| crystal | space group | case | method | remark | calculated band gap [eV] | experiment |
|---|---|---|---|---|---|---|
| SiGeS2Se2 | P21 | - | HSE06+D3 | - | 3.25 | - |
| MnSn | P6/mmm | (10-10) surface, 12.3 Å film | r2SCAN meta-GGA | - | 0.00 | - |
| β-PbO2 | P42/mnm | (110)-oriented surface, 3.5-Å-thick slab | optB86b-vdW | - | 0.00 | bulk PbO2 (β, P42/mnm): optical gap = 1.7 eV |
| indium gallium selenide (In3GaSe4) | Pm-3m | - | rSCAN | - | 0.00 | - |
| platinum nickel germanide (PtNiGe2) | P21/m | (010)-oriented surface, 5.4-Å-thick slab | DFT (PBEsol) | - | 0.00 | - |
| Cu3Ge | I4/mmm | (100) surface, 3.7 Å film | DFT-LDA | - | 0.00 | - |
| Nb2RhS6 | C2/m | sheet, 1 layer | r²SCAN+D3(BJ) | - | 0.00 | - |
| zirconium selenide (ZrSe2) | C2/m | - | r2SCAN meta-GGA | - | 0.00 | ZrSe2 (P-3m1): band gap = 1.18 eV |
| gallium antimonide (GaSb) | R-3m | (10-11)-oriented surface, 11.1-Å-thick slab | r2SCAN meta-GGA | - | 0.00 | bulk GaSb (F-43m): band gap = 0.8 eV (80 K, optical absorption edge) |
| Pt-Al compound PtAl2 | - | (311) film, ~7 Å thick, outermost Al replaced by Ni | HSE06 hybrid DFT | - | 0.00 | - |
| calcium cobalt fluoride (CaCoF4) | I41/a | (001)-oriented surface, 10.9-Å-thick slab | HSEsol | - | 5.09 | - |
| Ba-Sr-Au-In compound BaSr2Au3In9 | Fmm2 | - | HSE06 hybrid DFT | - | 0.00 | - |
| scandium indium telluride (ScInTe3) | Cmc21 | sheet, 2-layer-thick film | HSE03 | - | 1.08 | - |
| Cd3SSe2 | Cc | - | B3PW91 | - | 1.98 | - |
| Ba-Ni-Sn compound BaNiSn | P213 | (001)-oriented surface, 3.4-Å-thick slab | MGGAC | doubtful: so small a gap may close between the k-points | 0.09 | - |
| magnesium scandium iridium boride (Mg2Sc2Ir4B) | I4/mmm | (101)-oriented surface, 18.7-Å-thick slab | r²SCAN+SOC | - | 0.00 | - |